Calculated properties

compound & space group & system & functional & result & observed \\
\hline
TiPtSe4 & P2/m & on the lattice of TiPtS4 & PBE+D3(BJ) & ⟨d$_{NN}$⟩ 2.499 Å; average distance from the Se site to its 3 nearest neighbors 2.509 Å & - \\
Bi2Sb & C2/m & - & DFT (PBEsol) & a-axis lattice constant 8.050 Å; cell parameter along the b axis 4.459 Å; c-axis length 11.02 Å; ρ$_{calc}$ 9.068 g/cc; ⟨d$_{NN}$⟩ 3.001 Å; cell angle beta (conventional cell) 91.85 ° & Bi2Sb (R-3m): density = 8.886 g/cm³ (287.15 K, specific gravity of Bi-Sb alloy) \\
MgAlSe$_2$I & P2/m & - & PBE+D3(BJ) & atomic volume 27.2 Å³ per atom & - \\
Ba$_2$CuWO$_6$ & I4/mmm & - & DFT (r2SCAN) & atomic volume 13.5 Å³ per atom & Ba2CuWO6 (I4/m): volume = 13.37 Å³/atom (diffraction) \\
zincblende Si$_{0.5}$Ge$_{0.5}$ & F-43m & - & GW (G₀W₀@PBE) & computed band gap E$_g$ 1.05 eV & Si0.5Ge0.5 (alloy, amorphous): optical gap = 1.45 eV (film, hydrogenated a-Si,Ge:H, about 50 at.% Ge, glow discharge, Tauc plot) \\
SnPbSTe & R3m & - & DFT (PBE) & harmonic average of the effective mass of holes over crystal directions 0.540 m_0 & - \\
LuCuSn & P6$_3$mc & (10-10) biaxial strain, ε = +1.6% & PET-OMAD-S (machine-learned potential) & strain-induced change in total energy 4.250 meV per atom; average in-plane stress (tensile positive) 2.077 GPa & - \\
15R-ZnS & - & at a pressure of 12 GPa & Stillinger-Weber (force field) & atomic volume 18.2 Å³ per atom & ZnS (15-layer polytype, R3m) at ambient pressure: volume = 19.85 Å³/atom (diffraction) \\